Simulation summary

rocksalt NaBr(1 1 0) slab (Fm$\bar{3}$m, #225), t$_{film}$ = 8.4 Å | HSE06@PBE | electron affinity χ 2.07 eV [experiment: NaBr (Fm-3m): electron affinity 0.4 eV (experimental parameter quoted from the review by Poole et al.)]
Co$_6$MgSi$_5$Ge (P$\bar{6}$m2, #187) | DFT (r2SCAN) | electronic density of states near the Fermi level (within about 0.4 eV) 0.387 states/eV per atom
6H-ZnS (P63mc), (10-10) surface, 11.1 Å film | DFT (PBE) | ionization potential 5.15 eV [experiment: ZnS (phase not stated): ionisation energy 7.5 eV]
VHfO$_4$ (Pmn2$_1$, #31), W$_{\mathrm{V}}$, 1/4 substitution | DFT (PBE) | total magnetization of the cell 5 Bohr magnetons | largest local magnetic moment (spin contribution) 1.272 Bohr magnetons
Al$_2$NiO$_4$ (Fddd, #70), V$_{\mathrm{Al}}^{×}$, periodic cell with 28 atoms | DFT (PBEsol) | avg. 1NN radial relaxation around the defect (+ outward, − inward) 0.184 Å | maximum displacement of a host atom from its unrelaxed position 0.234 Å
ReMoSe$_4$ (Cm, #8), freestanding sheet, layer count 1 | rev-vdW-DF2 (remark: doubtful: it includes the strain energy of another functional's geometry) | formation energy from the elements -0.29 eV atom⁻¹
1T-CrTe$_2$, freestanding sheet, 4-layer | LDA (VWN) | net spin moment 0.79 μB per atom
Mg$_3$Ag, (0001) slab, around 12 angstroms thick, outermost silver swapped out for zinc | DFT (PBE) (remark: doubtful) | electronic density of states near the Fermi level (within about 0.2 eV) 0.354 states/eV per atom
zincblende GaP(1 1 0) slab (F$\bar{4}$3m, #216), t$_{film}$ = 9.7 Å | DFT (PBEsol) | ionization potential 5.36 eV [experiment: ionisation energy 5.95 eV ((110) face)]
In$_2$PSb(11$\bar{2}$0) slab (P3m1, #156), t$_{film}$ = 8.9 Å | HSE06+D3(BJ) | electron affinity χ 3.65 eV
CuIn2Al3O8 (P1), Ga substituting for In (site 2 of 2), 1 in 4 | DFT (PBE) | lattice parameter a 3.237 Å | b 5.683 Å | c lattice constant 8.600 Å | average bond length at the dopant site (6 nearest neighbors) 2.057 Å | volume change per atom -2.700 %
Sc$_2$Ge$_2$S$_5$ (P$\bar{3}$m1, #164) | rev-vdW-DF2 | volume 20.7 A^3/atom
hexagonal GaS, freestanding sheet, 2-layer | PBE+D3(BJ) | cleavage energy E$_{cl}$ 0.29 J/m²
zincblende InP(1 1 0) slab, t$_{film}$ = 8.3 Å | DFT (LDA) (remark: doubtful: it includes the strain energy of another functional's geometry) | specific surface energy 0.78 J/m² [experiment: surface energy 0.86 J/m² (single crystal, (110) face, indentation bend fracture)]
Ba$_3$N (P6$_3$/mcm, #193), Hf$_{\mathrm{Ba}}$, 1/18 substitution | PET-OMAD-S (machine-learned potential) | substitution energy E$_{sub}$ -0.33 eV
Cu4BiAs2PS4 (Pm) | PET-MAD-S 1.6 (machine-learned potential) | volume 20.0 A^3/atom
Al$_3$Ga(0 1 0) slab (C2/m, #12), t$_{film}$ = 14.6 Å | DFT (PBE) | electronic density of states near the Fermi level (within about 0.2 eV) 0.401 states/eV per atom
MoTaSe$_4$ (P$\bar{6}$m2, #187), Se$_{\mathrm{Ta}}^{×}$, periodic cell with 24 atoms | PBE+D3(BJ) | electronic density of states near the Fermi level (within about 0.4 eV) 0.217 states/eV per atom
MgZnO2 (P-4m2), neutral Zn vacancy, 32-atom cell | DFT (PBEsol) | total magnetization of the cell 2 Bohr magnetons | largest local magnetic moment (spin contribution) 0.268 Bohr magnetons
Al$_6$P$_4$SbAs(0 1 0) slab (Cm, #8), t$_{film}$ = 17.9 Å | DFT (PBEsol) | calculated band gap E$_g$ 0.51 eV
HfLa$_2$BaO$_6$, (001) slab, ≈9-Å-thick layer with the outermost La substituted by Bi, indices in the ordered crystal's lattice basis | HSE06@PBE | calculated smallest valence-to-conduction band gap at the same k-point 4.333 eV
Al$_2$PAs(11$\bar{2}$0) slab (R3m, #160), t$_{film}$ = 7.9 Å | DFT (LDA) (remark: doubtful: it includes the strain energy of another functional's geometry) | specific surface energy 0.95 J/m²
osbornite (TiN), O$_{\mathrm{N}}$, O doping level: 6.25% | DFT (PBE) | lattice parameter a 4.252 Å | average bond length at the dopant site (6 nearest neighbors) 2.226 Å | volume change per atom 0.373 %
Bi$_2$Mg$_2$Sr(11$\bar{2}$0) slab (P$\bar{3}$m1, #164), t$_{film}$ = 7.2 Å | PET-MAD-S 1.6+D3(BJ) (machine-learned potential) | specific surface energy 0.75 J/m²
InHf$_2$C MAX phase, C$_{\mathrm{i}}^{×}$, 32-atom host supercell, chemical potentials taken from the elemental phases | DFT (LDA) | E$_f$ 2.58 eV
CaMoS2Cl (I-4m2), (100) surface, 5.7 Å film | DFT (PBE) (remark: doubtful: it includes the strain energy of another functional's geometry) | specific surface energy 0.52 J/m²
InAuO$_2$(10$\bar{1}$0) slab (R$\bar{3}$m, #166), t$_{film}$ = 3.8 Å | DFT (PBEsol) | electronic density of states near the Fermi level (within about 0.2 eV) 0.875 states/eV per atom
sulvanite-type Cu3TaS4 (P-43m) | revTPSS | calculated largest E$_g$ near the Fermi energy 1.961 eV | calculated gap between the highest occupied and lowest unoccupied levels 1.961 eV [experiment: band gap 2.75 eV (powder, optical measurement)]
TaVC$_2$ (P$\bar{6}$, #174) | DFT (LDA) | electronic density of states near the Fermi level (within about 0.4 eV) 0.514 states/eV per atom
SnVS$_2$Se$_2$ (Pm, #6), freestanding sheet, layer count 1 | PBE+D3(BJ) | average distance from each atom to its closest neighbor 2.448 Å | out-of-plane distance between the outermost atoms 3.051 Å | lattice parameter a 3.469 Å | b 6.421 Å
CdSiAs2 (R3m), (11-20) surface, 6.2 Å film | DFT (PBE) | electronic density of states near the Fermi level (within about 0.2 eV) 0.617 states/eV per atom
φ-In$_2$Ag(1 0 1) slab (I4/mcm, #140), t$_{film}$ = 6.7 Å | DFT (PBE) (remark: doubtful) | electronic density of states near the Fermi level (within about 0.2 eV) 0.477 states/eV per atom